DFT results

With optB88-vdW, we obtain for cubic AlAgLi₂ [F4̄3m] a volume of 16 Å³/atom. In the lab, it shows a volume of 16.00 Å³/atom (diffraction).

With PBEsol, we obtain for 3C-carborundum [F4̄3m] (uniaxial [001] strain of -1%) a calculated band gap of 1.1 eV. Measurements on unstrained SiC (3C, F-43m) find a band gap of 2.36 eV (approximate).

Calculations on hexagonal CuPt [P6₃/mmc] with vdW-DF2 yield a density of states within about 0.2 eV of the Fermi level of 1.159 states/eV per atom and a mean Fermi velocity of 2.550 10⁵ m/s.

Calculations on AlB2-type zirconium boride [P6/mmm] with PBE+SOC yield a volume of 10 Å³/atom. Experiment gives it a volume of 10.18 Å³/atom (diffraction).

Calculations on trigonal Zr₂HfN₃ [P3̄m1] with PBEsol yield a density of states within about 0.2 eV of the Fermi level of 0.304 states/eV per atom, a shear modulus (Hill average) of 164.7 GPa, a Young's modulus (Hill average) of 411.4 GPa, an elastic constant C11 of 483.3 GPa, an elastic constant C12 of 149.9 GPa and an elastic constant C13 of 187.7 GPa.

Calculations on wurtzite magnesium selenide [P6₃mc] with PBE yield an elastic constant C33 of 68.71 GPa, an elastic constant C44 of 14.59 GPa, a Poisson's ratio (Hill average) of 0.344, a longitudinal speed of sound in a polycrystal of 4.556 km/s, a transverse speed of sound in a polycrystal of 2.224 km/s and an elastic Debye temperature of 248.1 K.

With LDA, we obtain for fluorite-type platinum dialuminide (P = 1.5 GPa) a lowest optical phonon at the zone centre (negative if imaginary) of 247.4 cm⁻¹.

Calculations on tetragonal BGaP₂ [P4̄m2] with HSE06@PBE yield a calculated band gap of 1.0 eV.

Calculations on cubic RuWSi [F4̄3m] with MACE-MPA-0 (machine-learned potential) yield a longitudinal speed of sound in a polycrystal of 6.003 km/s, a transverse speed of sound in a polycrystal of 2.757 km/s and an elastic Debye temperature of 361.8 K.

Calculations on TiTaGe2 [P4/mmm] with MACE-MPA-0 (machine-learned potential) yield a bulk modulus of 152 GPa.

With PBE+D3(BJ), we obtain for white tin (elemental tin) (biaxially strained by +1.6% in the (001) plane) a resistivity times mean free path, ρλ (in the basal plane) of 7.876 10⁻¹⁶ Ω m², a resistivity times mean free path, ρλ (along c) of 9.230 10⁻¹⁶ Ω m² and a mean in-plane stress, positive in tension of 1.186 GPa.

With GFN1-xTB (tight binding), we obtain for rock-salt silver monochloride [Fm3̄m] (P = 4 GPa) (remark: doubtful) a hole mass (harmonic mean over directions) of 0.868 m_e.